Y2Ru2O7 in Fd-3m, -3% biaxial strain in the (001) plane, other dimensions held by DFT-r2SCAN => spin polarization around the Fermi energy -92.18 %, maximum spin magnetic moment on a single atom 1.586 Bohr magnetons, average in-plane normal stress (+ tensile, − compressive) -16.39 GPa [measured: unstrained Y2Ru2O7 (Fd-3m): ordered moment = 1.36 μB (for Ru, roughly, by neutron scattering)]
ordered Zn0.75Hg0.25Se in Pmm2 by HSEsol => average electron effective mass 0.10 m_0
Fr4CuBr3 in Cmmm by DFT-r2SCAN => average electron effective mass 0.55 m_0
2H delafossite cuprous aluminate, under biaxial strain of +1% in the (10-10) plane by rigid-ion Morse (force field) => volume 10 Å3/atom [measured: unstrained CuAlO2 (P63/mmc): volume = 9.99 Å³/atom (diffraction)]
GaHgLa in P6_3/mmc by DFT-PBEsol => C33 62.74 GPa, C44 40.10 GPa, Poisson's ratio (Hill) 0.274, speed of sound (longitudinal, polycrystalline) 3.491 km s⁻¹, vt (polycrystal) 1.948 km s⁻¹, Debye temperature derived from elastic moduli 222.6 K
ordered Cs0.5K0.5CuC2 in P4/mmm, under biaxial strain of +1.5% in the (001) plane by DFT-HSE06 => a-axis lattice constant 4.708 angstrom, unit-cell edge length c 19.82 angstrom, crystal density 2.625 g/cm³, ⟨dNN⟩ 1.932 angstrom, smallest first-neighbour distance of cesium 3.386 angstrom, first-shell Cs bond distance (max.) 3.387 angstrom
In5H9 in I4mm by rev-vdW-DF2 => crystal density 4.167 g/cm³, ⟨dNN⟩ 1.667 angstrom, a-axis lattice constant 9.826 angstrom, average first-shell bond length around the In site 1.995 angstrom
C12H24MnN6O2S4 in P21/c, at 4 GPa by r2SCAN+rVV10 => calculated electronic band gap 2.4 eV
HfLaSbO6 in P312, under biaxial strain of +1% in the (11-20) plane by LAK => volume 15 Å3/atom
CuCs5O2Te in P4/mmm by DFT-PBEsol => average electron effective mass 0.48 m_0
CdPbS2 in P3m1, cell parameters taken from PbCdSe2 by DFT-PBEsol (remark: doubtful: a control may not isolate what it is meant to, or may not be quite as described) => hole eff. mass (directional harmonic avg.) 0.857 m_0
Ag2CaS4 in I4_1/a by DFT-PBEsol => volume 21 Å3/atom
As4GeS8 in F-43m, at 4.5 GPa by DFT-HSE06 => calculated Eg^dir 2.140 eV, median of the optical transition energies 4.684 eV
Mg3BeS2Se2 in R3m, under biaxial strain of -2.25% in the (10-10) plane by DFT-r2SCAN => volume 23 Å3/atom
1T-tin(IV) selenide by RPA@r2SCAN => ΔE relative to I4/mcm -187.7 meV per atom
InWO4 in Cmmm by DFT-HSE06 (remark: doubtful: the k-mesh, or the interpolation on it, may be too coarse) => D(E) averaged from about 0.2 eV below to about 0.2 eV above EF 0.057 states/eV per atom
Ca2OS in I-42d by PET-MAD-S 1.6 (machine-learned potential) => volume 20 Å3/atom
Cs3SnSb3 in Cm by MACE-MPA-0 (machine-learned potential) => wavenumber of the lowest-lying optical phonon at the Brillouin zone centre (negative if imaginary) 31.79 cm⁻¹
FeRb2F5 in P4/mmm, [001] axis strained uniaxially by +3% by DFT-HSE06 => volume 20 Å3/atom [measured: unstrained FeRb2F5 (Pnma): volume = 16.48 Å³/atom (diffraction)]
Zn6MgTe7 in R3m, under biaxial strain of +1.5% in the (11-20) plane by DFT-HSE06 => calculated electronic band gap 2.1 eV
Ni2Sr3O5 in Cmmm by DFT-PBEsol (remark: doubtful) => ΔEf -2.0 eV atom⁻¹
FeRhPtAu5 in Pmm2 by DFT-HSE06 => D(E) averaged from about 0.2 eV below to about 0.2 eV above EF 0.338 states/eV per atom, spin polarization around the Fermi energy -23.07 %, maximum spin magnetic moment on a single atom 3.686 Bohr magnetons
NbP6O12 in R-3, under biaxial strain of +2.4% in the (0001) plane by DFT (LDA) => D(E) averaged from about 0.4 eV below to about 0.4 eV above EF 0.286 states/eV per atom
In2Al3AgSe8 in P-4 by mBJ => strong optical absorption onset E_onset at 10 μm⁻¹ 3.275 eV, R(589 nm) 19.11 %, real refractive index (589 nm) 2.549, extinction coefficient at 589 nm 0.099, real refractive index (193 nm) 2.476, extinction coefficient at 193 nm 1.636